First-principles data

GeO₂ in Pbca (on the lattice of TiO2) was studied in GGA-PBEsol (remark: without LO-TO splitting), where its highest Γ-point phonon frequency equals 725 cm⁻¹. When unstrained GeO2 (rutile, P42/mnm) is measured, the highest zone-centre phonon is 870 cm⁻¹ (single crystal, B2g, Raman).
Within SCAN, Ti₂S in P6₃/mmc is found to have a DOS within ~0.2 eV of EF of 0.671 states/eV per atom.
HgSc₂Se₄ in P4̄2m (on the lattice of HgGa2Se4) was studied in HSE, where its lowest ω_opt(Γ) (< 0 if imaginary) equals 27.11 cm⁻¹.
Within rVV10, TeAsI in P3m1 (remark: doubtful) is found to have a c-axis lattice thermal conductivity at 300 K of 0.989 W/m·K.
Within AM05, TiIrRuGe in I-4m2 (on the lattice of TiIrCoGe) is found to have a DOS within ~0.2 eV of EF of 0.417 states/eV per atom and a ⟨vF⟩ of 5.746 10⁵ m/s.
Within r2SCAN+D4, NaCuC2 in P4/mmm (+2% biaxial strain in the (110) plane, other dimensions held) is found to have an energy difference ΔE with respect to the unstrained lattice of 10.06 meV per atom and an average in-plane stress (tensile positive) of 4.532 GPa.
LaIrAl₆ in P4/mmm was studied in DFT-LDA, where its calculated band-gap energy equals 0.00 eV.
Within GGA-PBEsol, L10 IrMn in P4/mmm (+1.8% shear strain between [110] and [001]) is found to have a total magnetic moment per atom of 0.00 μB per atom.
Ag₂CuIn in P4/mmm was studied in HSE, where its ΔEf equals -0.03 eV/atom.
chalcopyrite ZnGeAs2 in I-42d was studied in r²SCAN, where its ΔEf equals -0.23 eV/atom. When it is measured, the formation enthalpy is -73.2 kJ/mol.
Within sX-LDA, wurtzite CdTe in P63mc is found to have a V/N of 33.9 A^3/atom. When CdTe (F-43m) is measured, the volume is 34.01 Å³/atom (diffraction).
Within PET-MAD-S 1.6 (machine-learned potential), AgPdAu6 in I4/mmm is found to have a V/N of 17.4 A^3/atom.
Within HSE, Ca4Bi6O13 in Amm2 (at 5 GPa) is found to have a calculated Eg^dir of 2.905 eV. Experimentally, Ca4Bi6O13 (Amm2) at ambient pressure has a band gap of 2.82 eV (powder, diffuse reflectance).
Within PET-OMat-S (machine-learned potential), RuNiMgGa in F4̄3m (remark: without LO-TO splitting) is found to have a highest Γ-point phonon frequency of 329 cm⁻¹.
ordered AlAs₀.₅Sb₀.₅ in Pmn2₁ was studied in HISS+SOC, where its calculated Eg^dir equals 1.627 eV.
Sn3Si5 in R3m was studied in r²SCAN (remark: without LO-TO splitting), where its highest Γ-point phonon frequency equals 465 cm⁻¹.
Within r²SCAN, ordered HgS₀.₂₅Se₀.₇₅ in P3m1 (remark: doubtful: two programs disagree under PBEsol) is found to have a V/N of 28.7 A^3/atom.
Nb₄Rh₄Ga₂BiSb in I4̄ was studied in GGA-PBEsol, where its lowest ω_opt(Γ) (< 0 if imaginary) equals 93.51 cm⁻¹.
Within HSE, ordered Mg₀.₅Hg₀.₅Te in Pmn2₁ (at 4 GPa) is found to have a mean nearest-neighbor separation of 2.726 Å.
Au₃VSe₄ in P4̄3m (+0.75% biaxial strain in the (110) plane) was studied in WC, where its V/N equals 27.0 A^3/atom.
Within PET-OMAD-S (machine-learned potential), K₂AuBr₂Cl₂ in Cmmm (-0.5% biaxial strain in the (001) plane) is found to have a V/N of 30.2 A^3/atom.
Within r²SCAN, B₂NP in Pmc2₁ (+1.2% biaxial strain in the (001) plane) is found to have an energy difference ΔE with respect to the unstrained lattice of 4.602 meV per atom and an average in-plane stress (tensile positive) of 7.279 GPa.
Within r2SCANh, BeO in Pm3̄n is found to have a calculated Eg^dir of 6.687 eV. Experimentally, BeO (P63mc) has a band gap of 10.6 eV.
Within HSE, Rh₅Ge₃ in Cmmm is found to have a calculated band-gap energy of 0.00 eV. As measured, Rh5Ge3 (Pbam) has a band gap of 0 eV (a metal, no gap).
Li₂BaTiO₄ in I4̄2m (+1.5% uniaxial strain along [001]) was studied in v2-sregTM, where its calculated Eg^dir equals 4.664 eV.
kesterite Ag₂ZnSiS₄ (-0.8% uniaxial strain along [110]) was studied in HSE, where its unit-cell edge length a equals 5.699 Å, its c-axis length equals 10.36 Å, its ρ_calc equals 4.318 g/cm³, its mean nearest-neighbor separation equals 2.270 Å, its d_min(Ag–first shell) equals 2.549 Å and its maximum distance from Ag to its first-shell neighbors equals 2.602 Å. As measured, unstrained Ag2ZnSiS4 (monoclinic, Pc) has a density of 4.366 g/cm³ (calculated from X-ray cell).
TaMoAu₂ in Pmmm was studied in GGA-PBEsol, where its V/N equals 16.4 A^3/atom.
Zn2SnSiN4 in Pm was studied in GGA-PBEsol, where its ΔEf equals -0.32 eV/atom.
Ag₂HgSnSe₄ in I4̄2m was studied in PET-MAD-S 1.6 (machine-learned potential), where its V/N equals 28.2 A^3/atom. When Ag2HgSnSe4 (Pmn21) is measured, the volume is 27.13 Å³/atom (diffraction).
Within EAM (force field), Fe₂Cu₃ in I4/mmm is found to have a lowest ω_opt(Γ) (< 0 if imaginary) of 92.51 cm⁻¹.
Within GGA-PBEsol, Zn₂Cd₂OTe₃ in C2 (remark: without LO-TO splitting) is found to have a highest Γ-point phonon frequency of 445 cm⁻¹.
Within r²SCAN, Sr₂LaNbO₆ in Fm3̄m is found to have a ρ_calc of 5.242 g/cm³, a mean nearest-neighbor separation of 2.227 Å, a unit-cell edge length a of 8.606 Å and a mean bond length between the La site and its 6 nearest neighbours of 2.324 Å.